Calculated properties

[DFT (PBEsol)] rock-salt CdS, +3% (111) biaxial strain: volume = 20.4 Å³ per atom [expt.: unstrained CdS (F-43m): volume 24.81 Å³/atom (diffraction)]